tetragonal In2Pd (space group P4/nmm)
functional: r2SCAN
out-of-plane (c-axis) ρλ product: 33.13 10⁻¹⁶ Ω m²

NaCuHgGeSSe3 (space group P1)
functional: r2SCAN
minimum optical phonon frequency ω_min at the Γ point (imaginary modes negative): 30.13 cm⁻¹

Ag2Se (space group Cmcm)
functional: PBEsol
Hill shear modulus: 9.66 GPa
E_Hill: 26.08 GPa
Poisson's ratio νH in the Hill approximation: 0.350
polycrystalline longitudinal sound velocity: 2.359 km s⁻¹
polycrystalline shear wave velocity: 1.132 km s⁻¹

trigonal Lu2O3 (space group P-3m1), under an applied pressure of 8 GPa
functional: PET-OMat-S (machine-learned potential)
atomic volume: 12.1 A^3/atom
observed: Lu2O3 (I213) at ambient pressure: volume 13.94 Å³/atom (diffraction)

black P (space group Cmce), +3% [100]/[001] shear strain
functional: LDA (VWN)
electronic density of states near the Fermi level (within about 0.2 eV): 0.046 states/eV per atom

cubic PdNa2H6 (space group Fm-3m), [001] axis strained uniaxially by +1%
functional: LDA
average ε∞: 3.639
orientationally averaged refractive index in the long-wavelength limit: 1.907
linear birefringence (e-ray index minus o-ray index): -0.001

tetragonal CdK2SiTe4 (space group I-42m), +3.6% [110]/[001] shear strain
functional: r2SCAN
remark: without LO-TO splitting
top zone-centre optical mode: 343 cm⁻¹

tetragonal Zn2Zr7HfMg2 (space group I4mm), [001] axis strained uniaxially by +2%
functional: MACE-MPA-0 (machine-learned potential)
ΔE vs. the undeformed cell: 0.769 meV per atom
σ_uniaxial (tensile > 0): 0.606 GPa

ZnAs (space group Pbca)
functional: LDA
calculated lowest direct bandgap: 0.531 eV

rhombohedral SnZnF6 (space group R-3)
functional: r²SCAN+SOC
atomic volume: 11.2 A^3/atom

monoclinic PdPtSr4 (space group C2/m)
functional: PBEsol
atomic volume: 37.6 A^3/atom

tetragonal Al4In2AgLi5Se12 (space group I-4)
functional: r2SCAN
atomic volume: 24.5 A^3/atom

trigonal RhLiNa2H6 (space group P-3m1), +1.6% equibiaxial strain in (0001)
functional: PBEsol
minimum optical phonon frequency ω_min at the Γ point (imaginary modes negative): 126.9 cm⁻¹

Mg2Y3Ag (space group P4/mmm)
functional: WC
electronic density of states near the Fermi level (within about 0.2 eV): 1.068 states/eV per atom

MgPb2SnTe3S (space group Pm)
functional: r2SCAN
direction-averaged hole mass mh (harmonic mean): 0.122 m₀
maximum zone-centre vibrational frequency of the computational cell: 264.1 cm⁻¹

ZrSnPtSe6 (space group Cm)
functional: rVV10
remark: doubtful
effective mass of electrons: 0.73 m₀

paramontroseite VO2
functional: HSE12s
atomic volume: 10.6 A^3/atom
observed: volume 11.21 Å³/atom (diffraction)

Sc2FeCuCo4C2 (space group I4/mmm), at 4 GPa
functional: HSE06
remark: without LO-TO splitting
top zone-centre optical mode: 758 cm⁻¹

PdPtNi2GeSi (space group P4mm)
functional: WC
electronic density of states near the Fermi level (within about 0.2 eV): 0.177 states/eV per atom

TiAl3 (space group P-1)
functional: BEEF-vdW
calculated VBM–CBM gap: 0.00 eV
observed: TiAl3 (phase not stated): band gap 0 eV (metallic, no gap)

orthorhombic Zn3V (space group Cmcm)
functional: PBEsol
calculated VBM–CBM gap: 0.00 eV

monoclinic ordered ZnGa0.5Al0.5 (space group C2/m), under an applied pressure of 8 GPa
functional: HSE06
minimum optical phonon frequency ω_min at the Γ point (imaginary modes negative): 86.44 cm⁻¹

3R-WS2, +1.2% equibiaxial strain in (0001)
functional: GFN1-xTB (tight binding)
remark: doubtful: it relaxed to a cell whose proportions differ from the given one's by over 8%
atomic volume: 17.3 A^3/atom
observed: unstrained WS2 (R3m): volume 17.74 Å³/atom (diffraction)

tetragonal Ir3Ge (space group I4/mcm)
functional: HISS
atomic volume: 13.9 A^3/atom